Computed values

At the rev-vdW-DF2 level, ordered SnS₀.₇₅Se₀.₂₅ in Imm2 (under uniaxial strain of -1% in the [100] direction) shows a strain energy of 0.556 meV/atom and a longitudinal stress in uniaxial tension (+) or compression (−) of -0.672 GPa. At the PET-MAD-S 1.6 (machine-learned potential) level, HfSiGe₂ in R3m shows a formation energy per atom of 0.33 eV atom⁻¹. At the GGA-PBEsol level, Ir₇Pt in Cmmm (+2.4% biaxial strain parallel to (010), zero out-of-plane strain) shows a density of states within about 0.2 eV of the Fermi energy of 1.096 states/eV per atom, a strain energy of 40.60 meV/atom and a mean biaxial stress (tension positive) of 17.93 GPa. At the PET-OMAD-S (machine-learned potential) level, W2In2PC in Amm2 (remark: doubtful: it includes the strain energy of another functional's geometry) shows a formation energy per atom of 0.19 eV atom⁻¹. According to GGA-PBEsol, a sheet of Bi2SbAsSe3Te3 (remark: doubtful) has a valence band maximum below the vacuum level of 5.47 eV. At the GGA-PBE level, TiGeO₄ in Cmmm (biaxially strained by +2% in the (100) plane) (remark: doubtful) shows a total (electronic + ionic) dielectric constant of 247.1. At the HSE06@PBE level, t-selenium (at 1.5 GPa) shows a theoretical bandgap energy of 0.82 eV. Experiment gives Se (P3121) at ambient pressure a band gap of 1.8 eV (298 K). According to WC, an atomically thin sheet of ordered W₀.₅Mo₀.₅Se₂ has a CBM depth below vacuum of 3.69 eV. According to EAM (force field), CoCu in Pm3̄m has a total energy with respect to the Cmmm structure of 17.56 meV/atom. At the GGA-PBEsol level, CuVSSe in Pmm2 (-1% biaxial strain in the (001) plane) shows a largest Se–ligand distance in the first coordination shell of 2.410 Å and an out-of-plane strain normal to (001) of 1.518 %. At the SevenNet-l3i5 (machine-learned potential) level, ScNbO₄ (scandium niobate) in P4̄m2 shows a mean atomic volume of 10.9 Å³/atom. At the GGA-PBE level, CdMgSSe in P3m1 shows a theoretical E_g^dir of 1.355 eV. At the LDA level, MoSSe in P-6m2 (-2% biaxial strain in the (0001) plane) shows a frequency of the lowest Γ-point optical mode (negative values denote imaginary frequencies) of 33.41 1/cm. At the GGA-PBE level, monoclinic InGaO3 in C2/m shows an a of 13.21 Å, a lattice parameter b of 3.268 Å, a unit-cell parameter c of 6.093 Å, a crystallographic density D_x of 5.999 g/cm³, a mean distance to the closest neighbouring atom of 1.925 Å and a conventional unit cell angle β of 101.8 degrees. According to HSE06@PBE, CdPb5S6 in Cmm2 has a theoretical E_g^dir of 1.062 eV. At the PET-OMat-S (machine-learned potential) level, TiGe₃C₄ in P3m1 shows a Voigt–Reuss–Hill shear modulus of 96.61 GPa, a VRH Young's modulus of 241.2 GPa, an elastic modulus C11 of 327.7 GPa, an elastic modulus C12 of 88.76 GPa, an elastic modulus C13 of 68.35 GPa and an elastic modulus C33 of 331.7 GPa. At the vdW-DF-cx level, GeSi₂O₆ in C222 (under uniaxial strain of +1.6% in the [001] direction, other dimensions fixed) shows a strain energy of 1.885 meV/atom and a longitudinal stress in uniaxial tension (+) or compression (−) of 2.568 GPa. According to PBE+D3(BJ), Zr₂Pd₃AlCl₂ in I4̄m2 (at 0.5 GPa) has a volume strain ε_V of -1.009 %. According to PW91+SOC, Ga₃SbBi₂ in P3m1 (constrained to the In₃SbBi₂ lattice) has a density of states within about 0.2 eV of the Fermi energy of 0.150 states/eV per atom. At the HSE03 level, an atomically thin sheet of ordered InSe₀.₅S₀.₅ shows a theoretical E_g^dir of 2.259 eV. At the GGA-PBEsol level, SnGeC₃ in Cm shows a formation energy per atom of 1.01 eV atom⁻¹. According to GGA-PBE, rutile molybdenum dioxide in P4₂/mnm (under uniaxial strain of -2% in the [110] direction) has a mean atomic volume of 11.5 Å³/atom. Experiment gives unstrained MoO2 (P42/mnm) a volume of 11.02 Å³/atom (diffraction). At the vdW-DF level, Fe₂OS in R3̄m (remark: not the ground state) shows a density of states within about 0.2 eV of the Fermi energy of 0.850 states/eV per atom, a mean Fermi velocity ⟨v_F⟩ of 1.748 10⁵ m/s, a spin polarization near E_F of -44.61 % and a maximum local spin moment of 3.442 μB. According to r²SCAN, TiReGe in P6̄2m has a formation energy per atom of -0.53 eV atom⁻¹.